DFT results

[GW (G0W0@PBE)] Cs2SnPbI6 in P4/mmm: calculated band gap = 1.06 eV [experiment: CsPb0.5Sn0.5I3 (alloy, Pnma): band gap 1.34 eV (film, optical absorption)]
[PBE+D3(BJ)] Li2AuF5 in Cmcm: cell length a = 4.624 Å, cell length b = 10.43 Å, cell parameter along the c axis = 9.739 Å, mass density = 4.323 g/cc, mean distance to the closest neighbouring atom = 1.879 Å
[MS2] wurtzite aluminium nitride, -1% (10-10) biaxial strain: calculated E_g^dir = 4.490 eV [experiment: unstrained AlN (wurtzite, P63mc): band gap 6.2 eV (298 K)]
[mBJ] In2AlGaSe6 in P1, with the lattice vectors of In2AlGaS6: effective mass of electrons = 0.23 m0
[r2SCAN meta-GGA] LiMn3Ni2O8 in Imm2: largest on-site spin moment = 4.280 Bohr magnetons
[DFT (PBE)] Pt2TaSi in Pmc2_1, uniaxial strain ε = +1.5% along [001]: cell length a = 4.512 Å, cell length b = 5.013 Å, cell parameter along the c axis = 5.691 Å, mass density = 15.46 g/cc, mean distance to the closest neighbouring atom = 2.524 Å, shortest Pt nearest-neighbour distance = 2.456 Å
[DFT (PBE)] NbTaC in R3m: DOS near E_F (about ±0.2 eV) = 0.654 states/eV per atom, mean carrier speed at the Fermi energy = 3.742 10⁵ m/s
[MACE-MPA-0 (machine-learned potential)] ScPb2NbO6 in Amm2: minimum optical phonon frequency ω_min at the Γ point (imaginary modes negative) = 42.49 cm-1
[DFT-LDA] Al4O3 in P2_1/m: DOS near E_F (about ±0.4 eV) = 0.117 states/eV per atom
[WC] ordered Ga0.5Al0.5N in P3m1, ordered, space group P3m1, 17% unlike pairs (remark: doubtful: it includes the strain energy of another functional's geometry): relative energy taking the P3m1 atomic ordering with 33% unlike-species pairs as zero = -1.240 meV atom⁻¹
[DFT (PBE)] MoTe2, sheet, +3% biaxial strain in its plane (remark: doubtful): DOS near E_F (about ±0.2 eV) = 0.247 states/eV per atom
[DFT (PBE)] CoAg in P-6m2: DOS near E_F (about ±0.2 eV) = 1.075 states/eV per atom, mean carrier speed at the Fermi energy = 3.156 10⁵ m/s, DOS spin polarization near E_F = -72.74 %, largest on-site spin moment = 1.785 Bohr magnetons
[DFT (PBE)] MgCdZnTe3 in P3m1 (remark: doubtful): average high-frequency dielectric constant = 7.671, mean long-wavelength refractive index = 2.770
[DFT-LDA] ordered Si0.5Ge0.25Sn0.25 in Pmm2: minimum optical phonon frequency ω_min at the Γ point (imaginary modes negative) = 75.49 cm-1
[DFT (PBE)] PbSi7C8 in P3m1: atomic volume = 11.4 Å³/atom
[DFT (PBEsol)] Hf2ZrS4Se2, nanosheet, uniaxial strain of +1.6% parallel to the shortest primitive vector: calculated band gap = 0.92 eV
[DFT (PBEsol)] WTeMoO9 in P-3m1, ordered, space group P-3m1, 100% unlike pairs: effective mass of electrons = 0.57 m0
[GFN1-xTB (tight binding)] Pd in Fm-3m: atomic volume = 15.8 Å³/atom [experiment: volume 14.75 Å³/atom (diffraction)]
[PET-MAD-S 1.6 (machine-learned potential)] TaNbC2 in P-6m2, +1.5% biaxial strain in the (0001) plane: strain energy per atom = 7.865 meV atom⁻¹, half-trace of the in-plane stress tensor (compression negative) = 7.149 GPa
[r2SCAN meta-GGA] AgInPBr in P2/m, at 3 GPa: DOS near E_F (about ±0.4 eV) = 0.228 states/eV per atom
[DFT (PBEsol)] Mo4Re in C2/m, +1% (001) biaxial strain: DOS near E_F (about ±0.2 eV) = 0.834 states/eV per atom, half-trace of the in-plane stress tensor (compression negative) = 4.251 GPa
[r2SCAN meta-GGA] CdMnSeTe in Cm, +0.75% uniaxial strain along [100]: largest on-site spin moment = 4.170 Bohr magnetons
[PET-OMat-S (machine-learned potential)] Mg3CdZn2Se6 in P3m1: formation energy per atom = -0.95 eV/atom
[optB86b-vdW] HfTi3Si2Ge2 in Pm: DOS near E_F (about ±0.2 eV) = 0.293 states/eV per atom